| Formula | Symmetry | System | experiment | Method | Calculated electronic band gap [eV] |
|---|---|---|---|---|---|
| Ga3AlO6 | R3 | +1.5% biaxial strain parallel to (0001) | Al0.5Ga1.5O3 (alloy, monoclinic beta, C2/m): band gap 5.15 eV (film, XPS energy loss onset) | PBE0@PBE | 5.1 |